compound, space group, case, functional, volume [Å³ per atom], measured
Cd3Se2Te, "Imm2, orthorhombic", -, Stillinger-Weber (force field), 29.7, -
Cl3F, "Cmc2_1, orthorhombic", -, SCAN+rVV10, 22.7, -
Sr2ZnNi3Si4N2, "C222, orthorhombic", -, DFT (r2SCAN), 15.0, -
α-NaFeO2-type SrHfN2, -, -1% equibiaxial strain in (0001), DFT (r2SCAN), 14.0, -
Ga5P2AsSb2, I-4m2, -, DFT-PBEsol, 23.8, -
Cu2NiZrO4, "P2/m, monoclinic", -, hybrid DFT (HSE06), 12.5, -
AgCuF6, "R-3, rhombohedral", +1.2% equibiaxial strain in (11-20), DFT-PBEsol, 13.7, -
ordered Sr0.5Ca0.5Br, "R-3m, rhombohedral", -, PET-MAD-S 1.6 (machine-learned potential), 40.6, -
Co3Al2Ge, "Cmmm, orthorhombic", -, vdW-DF2, 12.5, -
ZnV2O6, "Amm2, orthorhombic", P = 8 GPa, DFT (r2SCAN), 13.4, ZnV2O6 (C2) at ambient pressure: volume 11.07 Å³/atom (diffraction)
ordered Cd0.75Hg0.25Se0.5Te0.5, "P3m1, trigonal", -, Stillinger-Weber (force field), 30.7, -
ordered ZnS0.25Te0.75, "P3m1, trigonal", -, PBEsol+U, 25.4, -